Calculated properties

tetragonal Cu3O4 [I41/amd] | r2SCAN meta-GGA | volume: 9.8 Å³ per atom
rhombohedral KPtBe2 [R-3m] | r2SCAN+rVV10 | volume: 19.5 Å³ per atom
rhombohedral FeRh3O6 [R3] | r2SCAN+U | volume: 10.5 Å³ per atom
orthorhombic U3Fe4Ge4 [Immm] | r2SCAN meta-GGA | volume: 17.7 Å³ per atom
orthorhombic Cs3ZnCl5 [P2221] | r2SCAN+rVV10 | volume: 31.5 Å³ per atom [expt.: Cs3ZnCl5 (I4/mcm): volume = 34.39 Å³/atom (292 K, diffraction)]
Na4Fe7O12 [C2] | r2SCAN meta-GGA | volume: 10.6 Å³ per atom
SbBO3 [R3c] | rev-vdW-DF2 | volume: 13.4 Å³ per atom
LiMo2O4 [P21] | r2SCAN+U | volume: 11.6 Å³ per atom
rhombohedral LaCoO3 | r2SCAN+U | volume: 11.5 Å³ per atom [expt.: LaCoO3 (Pm-3m): volume = 11.15 Å³/atom (diffraction)]
rhombohedral Ir2P3H9 [R32] | r2SCAN meta-GGA | volume: 11.3 Å³ per atom
CrV2O5 [Cmc21] | r2SCAN+U | volume: 11.0 Å³ per atom
HoNbBS [P63mc] | DFT (PBE) | volume: 16.7 Å³ per atom
tetragonal Na3ScCl6 [P42/mmc] | r2SCAN+rVV10 | volume: 23.5 Å³ per atom
tetragonal Na4TiFe2As4 [I-42m] | r2SCAN+rVV10 | volume: 20.9 Å³ per atom
monoclinic LaCuSe2 [P21/c] | HSEsol | volume: 22.6 Å³ per atom [expt.: volume = 23.06 Å³/atom (diffraction)]
KTlTe2 [I4/mcm] | r2SCAN meta-GGA | volume: 35.7 Å³ per atom
hexagonal AgCd [P-62m] | r2SCAN meta-GGA | volume: 18.9 Å³ per atom [expt.: AgCd (Pm-3m): volume = 18.46 Å³/atom (diffraction)]
monoclinic CaVF5 [C2/c] | r2SCAN+U | volume: 14.5 Å³ per atom
monoclinic Li3B13N14 [P21] | r2SCANh | volume: 9.6 Å³ per atom
rhombohedral Mg7Zr3As4Se6 [R-3m] | DFT-LDA | volume: 19.6 Å³ per atom
trigonal Zr2N2Te [P-3m1] | DFT (PBE) | volume: 16.9 Å³ per atom
hexagonal KPd3Pb5 [P6/mmm] | r2SCAN meta-GGA | volume: 26.6 Å³ per atom
LaAu2Al3 [P6/mmm] | DFT (PBE) | volume: 20.0 Å³ per atom
cubic MgPtGe [F-43m] | r2SCAN meta-GGA | volume: 18.4 Å³ per atom
orthorhombic SrMgH4 [Cmc21] | r2SCAN meta-GGA | volume: 12.4 Å³ per atom
hexagonal Mn3Sb2As [P63/mmc] | r2SCAN meta-GGA | volume: 20.3 Å³ per atom
tetragonal PaCuAs2 [P4/nmm] | r2SCAN meta-GGA | volume: 18.8 Å³ per atom
tetragonal Nb5S2 [I4/mmm], spin polarization neglected | r2SCAN+rVV10 | volume: 17.1 Å³ per atom
triclinic C3H3S2I [P-1] | r2SCAN+D4 | volume: 17.6 Å³ per atom
nevskite (BiSe) [P-3m1] | r2SCAN+rVV10 | volume: 30.1 Å³ per atom [expt.: BiSe (Fm-3m): volume = 26.87 Å³/atom (diffraction)]
monoclinic VFeCo3B5 [P21/m] | r2SCAN meta-GGA | volume: 8.0 Å³ per atom
monoclinic Rb2CO3 [P21/c] | r2SCAN meta-GGA | volume: 18.0 Å³ per atom [expt.: volume = 17.97 Å³/atom (diffraction)]